Calculated properties

hexagonal B₂InN₃ [#176] / vdW-DF2 (remark: doubtful: it relaxed to a cell whose proportions differ from the given one's by over 8%) / mean electron mass 0.78 m_e
tetragonal AgPd₂Sn [#123] / r2SCAN / lattice constant a 3.999 Å / lattice constant c 8.444 Å / density 10.81 g/cm³ / mean distance to the nearest neighbour 2.802 Å
monoclinic C₁₄H₂₄N₂NiO₁₅P₄ [#15], biaxially strained by +2% in the (001) plane / rVV10 / net moment 0.03 μB/atom
tetragonal Li₂S₄SiZn [#82] / HSE06 / computed smallest direct gap 4.436 eV
triclinic C₁₈H₁₀Cl₂O₂Se₂ [#2], under 2 GPa / HSE06+D3 / volume 10.5 Å³/atom
LaCuGe [P-6m2] / PBEsol (remark: without LO-TO splitting) / top optical phonon 223 cm-1
YbH4N2 [I41/amd] / r2SCAN (remark: 4f levels left out) / computed smallest direct gap 3.062 eV
cubic GdInNi₄ [#216] / PBEsol+DMFT / largest lasting moment of a d shell in the paramagnet 0.090 μB / largest instantaneous moment of a d shell 1.015 μB / mass enhancement of the quasiparticles 1.498
tetragonal V₈W [#139] / r2SCAN / bulk modulus 206 GPa
trigonal PtS₆VZr [#156] / rev-vdW-DF2 / net moment 0.12 μB/atom
monoclinic CdMgSe₆Zn₄ [#8] / PBEsol / volume 23.9 Å³/atom
Pt4Cu3AgAs8 [P-3m1] / r2SCAN / density 9.853 g/cm³ / mean distance to the nearest neighbour 2.576 Å / lattice constant a 7.824 Å / lattice constant c 5.335 Å / mean distance from the As site to its 6 nearest neighbours 2.625 Å
monoclinic CdCu₂Se₂SiTe₂ [#5], uniaxial [001] strain of -2% / PBEsol / mean electron mass 0.06 m_e
1T-titanium(IV) telluride, biaxially strained by -3% in the (112̄0) plane / LDA / density of states within about 0.2 eV of the Fermi level 0.502 states/eV per atom / mean Fermi velocity 4.148 10⁵ m/s
tetragonal CrTa₂ [#139], uniaxial [110] strain of +1% / MACE-MPA-0 (machine-learned potential) / volume 16.1 Å³/atom
rhombohedral IrNiSnZr [#160], uniaxial [112̄0] strain of -2.4% / PET-MAD-S 1.6 (machine-learned potential) / volume 16.8 Å³/atom
rhombohedral Be₂Cd₅Se₂Te₅ [#160] / PBEsol / computed band gap 0.57 eV
monoclinic Cl₂NbS [#5] / rev-vdW-DF2 / volume 23.0 Å³/atom
rhombohedral In₃P₅Sc₂ [#166] / LDA / density of states within about 0.2 eV of the Fermi level 0.242 states/eV per atom
KTlZn2As2 [P-3m1], on the lattice of KTlZn2P2 / PBEsol / computed band gap 0.21 eV
hexagonal SbYZn [#194] / PBEsol / volume 22.3 Å³/atom
Hg4STe3 [P-43m], +1.5% biaxial strain in the (001) plane / Stillinger-Weber (force field) / energy relative to the unstrained cell 2.288 meV/atom / mean in-plane stress, positive in tension 0.771 GPa
ZnMg4S2Se3 [I-4m2] / PBEsol / volume 23.9 Å³/atom
Ag5Cu3 [P2/m] / PET-OMAD-S (machine-learned potential) / shear modulus (Hill average) 33.83 GPa / Young's modulus (Hill average) 93.15 GPa / Poisson's ratio (Hill average) 0.377 / longitudinal speed of sound in a polycrystal 4.074 km/s / transverse speed of sound in a polycrystal 1.810 km/s / elastic Debye temperature 248.4 K
tetragonal trilithium niobate [#121] / MACE-MPA-0+D3(BJ) (machine-learned potential) / volume 11.4 Å³/atom; vs measured: Li3NbO4 (C2/m): volume = 9.39 Å³/atom (20 K, diffraction)
tetragonal dicobalt boride [#140], +1% uniaxial deformation along [110], cell otherwise fixed / PBEsol+DMFT / largest lasting moment of a d shell in the paramagnet 0.441 μB / largest instantaneous moment of a d shell 1.489 μB / mass enhancement of the quasiparticles 1.746
trigonal CaCl₆Sn [#149] / MACE-MPA-0 (machine-learned potential) (remark: without LO-TO splitting) / top optical phonon 299 cm-1
Fe4Pd3 [I4/mmm], on the lattice of Fe4Co3 / PBEsol / mean distance to the nearest neighbour 2.382 Å / mean distance from the Pd site to its 8 nearest neighbours 2.461 Å
triclinic Au₂CdSeSiTe₃ [#1] / TPSSh / computed smallest direct gap 1.335 eV
triclinic Ag₄CdHgS₄Se₄Sn₂ [#1], under 3 GPa / HSE12s / computed smallest direct gap 1.052 eV
monoclinic CdMgSn₂Te₄ [#10] / r2SCAN / energy of formation -0.46 eV/atom
rhombohedral Ba₂LaO₆Ta [#148], biaxially strained by -1.5% in the (112̄0) plane / r2SCAN / volume 15.9 Å³/atom